## fluorite-type SrCl2 (Fm-3m)
DFT-PBEsol results
lowest optical phonon at the zone centre (negative if imaginary): 142.1 cm⁻¹
mean lattice thermal conductivity at 300 K: 2.825 W/(m K)
mean lattice thermal conductivity at 300 K with a single isotope of each element: 2.847 W/(m K)
experiment: thermal conductivity 2.3 W/(m K) (300 K)